{"formula": "TiNb3O8", "sg": "C222", "xc": "DFT (PBEsol)", "lattice constant a [Å]": 5.618, "lattice constant b [Å]": 8.779, "lattice constant c [Å]": 5.621, "density [g/cm³]": 5.446, "mean distance to the nearest neighbour [Å]": 1.981}
{"formula": "TlGaBi2", "sg": "P4/mmm", "case": "+2% biaxial strain in the (001) plane, other dimensions held", "xc": "optB86b-vdW", "remark": "doubtful", "density of states within about 0.2 eV of the Fermi level [states/eV per atom]": 0.457, "mean Fermi velocity [10⁵ m/s]": 6.196}
{"formula": "β-lithium aluminide", "xc": "DFT (PBE)", "remark": "without LO-TO splitting", "top optical phonon [cm-1]": 360}
{"formula": "AlGa3N2As2", "sg": "Cmm2", "case": "-0.5% isotropic strain within the (001) plane", "xc": "DFT (PBEsol)", "longest distance from Ga to its first shell of neighbours [Å]": 2.064, "strain normal to the (001) plane [%]": 0.601}
{"formula": "Co3W", "sg": "Pmmm", "case": "collinear AFM, moments changing sign from one (110) plane to the next", "xc": "DFT (PBE)", "net moment [μB/atom]": 0.0}
{"formula": "Sn4Ir3Fe", "sg": "R3", "case": "(0001) plane strained biaxially by +2.4%, remaining dimensions unchanged", "xc": "RPBE", "remark": "not the ground state", "calculated band gap [eV]": 0.0}
{"formula": "CuTi", "sg": "R-3m", "xc": "DFT (PBE)", "density of states within about 0.2 eV of the Fermi level [states/eV per atom]": 1.102}
{"formula": "NaReO4 (sodium perrhenate)", "sg": "I4_1/amd", "xc": "DFT (PBEsol)", "static permittivity": 5}
{"formula": "AlLuLa2O6", "sg": "R3", "xc": "MACE-MPA-0 (machine-learned potential)", "remark": "without LO-TO splitting", "top optical phonon [cm-1]": 582}
{"formula": "Mo3RuNi2Si3", "sg": "P3m1", "case": "-0.5% biaxial strain in the (0001) plane", "xc": "DFT (PBE)", "lattice constant a [Å]": 3.935, "lattice constant c [Å]": 10.15, "density [g/cm³]": 7.205, "mean distance to the nearest neighbour [Å]": 2.398, "shortest distance from Ru to its first shell of neighbours [Å]": 2.424, "longest distance from Ru to its first shell of neighbours [Å]": 2.576}
{"formula": "Bi2YO4Cl", "sg": "P4/mmm", "case": "+2.25% isotropic strain within the (110) plane", "xc": "DFT (PBEsol)", "lattice constant a [Å]": 3.874, "lattice constant c [Å]": 9.028, "density [g/cm³]": 7.433, "mean distance to the nearest neighbour [Å]": 2.396, "shortest distance from Cl to its first shell of neighbours [Å]": 3.371, "longest distance from Cl to its first shell of neighbours [Å]": 3.874, "lab value": "unstrained Bi2YO4Cl (P4/mmm): a = 3.85, c = 8.884 Å (synchrotron powder XRD)"}
{"formula": "PbSn2Si5", "sg": "Cm", "xc": "DFT (PBEsol)", "density of states within about 0.2 eV of the Fermi level [states/eV per atom]": 0.080}
{"formula": "Co3IrGeSi3", "sg": "R3", "case": "at p = 2.5 GPa", "xc": "PET-OMat-S (machine-learned potential)", "volume [Å³/atom]": 12}
{"formula": "hunchunite (PbAu2)", "case": "-2% isotropic strain within the (001) plane", "xc": "PET-OMat-S (machine-learned potential)", "remark": "without LO-TO splitting", "top optical phonon [cm-1]": 171}
{"formula": "NbSiC2", "sg": "P6_3mc", "xc": "BLYP", "density of states within about 0.4 eV of the Fermi level [states/eV per atom]": 0.429}
{"formula": "rock salt indium nitride", "xc": "DFT (PBEsol)", "shear modulus (Hill average) [GPa]": 105.7, "Young's modulus (Hill average) [GPa]": 265.6, "elastic constant C11 [GPa]": 291.4, "elastic constant C12 [GPa]": 126.4, "elastic constant C44 [GPa]": 124.8, "Poisson's ratio (Hill average)": 0.256}
{"formula": "Sn5Ge7Si4", "sg": "P3m1", "case": "+4.5% shear strain between [1-100] and [11-20]", "xc": "DFT (PBEsol)", "mean distance to the nearest neighbour [Å]": 2.492, "shortest distance from Si to its first shell of neighbours [Å]": 2.406, "longest distance from Si to its first shell of neighbours [Å]": 2.612}
{"formula": "Si5GeN8", "sg": "Pm", "case": "+3% uniaxial strain along [100]", "xc": "DFT (PBEsol)", "longest distance from N to its first shell of neighbours [Å]": 1.858, "mean transverse strain [%]": -0.821}
{"formula": "TiFe", "sg": "Pm-3m", "xc": "DFT (PBE)", "volume [Å³/atom]": 13, "lab value": "volume 13.18 Å³/atom (diffraction)"}
{"formula": "TaSi2CGe2", "sg": "P3m1", "xc": "RPBE", "density of states within about 0.2 eV of the Fermi level [states/eV per atom]": 0.330}
{"formula": "Li6Se2ClI", "sg": "P4/mmm", "xc": "MACE-MPA-0 (machine-learned potential)", "energy of formation [eV/atom]": -1.2}
{"formula": "ScLuO3", "sg": "P3m1", "xc": "DFT (PBEsol)", "static permittivity": 21}
{"formula": "Cd6S5Se", "sg": "P3m1", "xc": "r2SCAN meta-GGA", "lattice constant a [Å]": 4.192, "lattice constant c [Å]": 20.46, "density [g/cm³]": 4.872, "mean distance to the nearest neighbour [Å]": 2.556}
{"formula": "RuCoPtSi6", "sg": "Imm2", "xc": "DFT (PBE)", "volume [Å³/atom]": 15}
{"formula": "In4GaAs2P3", "sg": "I-4m2", "xc": "DFT (PBEsol)", "energy of formation [eV/atom]": -0.2}
{"formula": "TaBiBa2O6", "sg": "Amm2", "xc": "MACE-MPA-0 (machine-learned potential)", "remark": "without LO-TO splitting", "top optical phonon [cm-1]": 748}
{"formula": "NiCoPt2Si8", "sg": "R3m", "xc": "DFT (PBE)", "density [g/cm³]": 6.886, "mean distance to the nearest neighbour [Å]": 2.367, "lattice constant a [Å]": 3.952, "lattice constant c [Å]": 39.18, "mean distance from the Pt site to its 8 nearest neighbours [Å]": 2.490}
{"formula": "InS (indium monosulfide)", "case": "2D sheet, -1.2% uniaxial strain along the shortest lattice vector", "xc": "r2SCAN meta-GGA", "electron affinity [eV]": 4.3}
{"formula": "AlB2-type tantalum diboride", "sg": "P6/mmm", "case": "+2.25% shear, axes [11-20] and [1-100]", "xc": "PET-MAD-S 1.6 (machine-learned potential)", "energy relative to the unstrained cell [meV/atom]": 2.906, "shear stress [GPa]": 4.499}
{"formula": "Sc2FeLaO6", "sg": "I-42m", "xc": "PBE+U", "remark": "not the ground state", "net moment [μB/atom]": 0.5}
{"formula": "Pb8SeTe7", "sg": "C2/m", "case": "+0.8% uniaxial strain along [010]", "xc": "DFT-LDA", "mean electron mass [m_e]": 0.12}
{"formula": "GaAlAg2S4", "sg": "I-4", "xc": "DFT (PBE)", "density [g/cm³]": 4.186, "mean distance to the nearest neighbour [Å]": 2.356, "lattice constant a [Å]": 5.757, "lattice constant c [Å]": 10.55, "mean distance from the S site to its 4 nearest neighbours [Å]": 2.432}